LiNbO3 [Cmcm, orthorhombic] by SevenNet-l3i5 (machine-learned potential) -> volume 14.8 Å³ per atom [expt.: LiNbO3 (R3c): volume = 10.62 Å³/atom (293 K, diffraction)]